DFT results

Formula & Space group & System & lab value & Method & Remark & Result \\
\hline
Mg4Mo2O9 & P-3c1, trigonal & (10-14) surface plane & - & r²SCAN & - & surface energy 1.06 J/m2 \\
MnRh5 & Cmmm, orthorhombic & - & - & r²SCAN & - & atomic volume 13.7 Å³ per atom \\
C2Hf2Nb & C2/c, monoclinic & N_i defect & - & r²SCAN & - & binding energy Eb of one inserted N atom 3.81 eV; partial atomic volume of a single added N atom -2.0 Å^3; M_tot(host cell + one N atom) − M_tot(host cell) 0.00 μB \\
Ca3F3N & Pm-3m, cubic & - & - & HSE06 & - & heat of formation -2.91 eV/atom \\
K2O4U & I4/mmm, tetragonal & - & volume = 17.62 Å³/atom (diffraction) & r²SCAN & - & atomic volume 17.8 Å³ per atom \\
CsS2Tb & P63/mmc, hexagonal & - & - & r²SCAN & - & depth of the hole polaron level 0.68 eV; EST (hole) 0.08 eV \\
LiAlTe2 & I-42d & (110) surface & - & r²SCAN & on (110), next to Al and Te & energy barrier for H2 dissociation from the molecularly adsorbed state (r²SCAN) 1.00 eV; r2SCAN activation energy for H2 dissociation from the gas phase 0.894 eV; r2SCAN energy of H2 fragments coadsorbed on neighboring sites 0.32 eV; ETS(H2 dissociation, r²SCAN) 0.89 eV \\
TiZn2Zr & P4/mmm, tetragonal & (110) surface plane & - & r²SCAN & - & surface energy 1.94 J/m2 \\
KCaI3 & Cmcm & - & - & r²SCAN+U ΔSCF & - & Stokes shift ΔS for Ce³⁺ ions 0.10 eV \\
Ge5S4Se & P21/c, monoclinic & (010) surface plane & - & r²SCAN+rVV10 & - & ionisation energy 5.06 eV \\
cristobalite-like BO4P & - & (100) surface plane & - & r²SCAN & - & surface energy 0.81 J/m2 \\
Pd13B2 & P-1 & (100) surface & - & r²SCAN & - & surface energy 1.63 J/m2 \\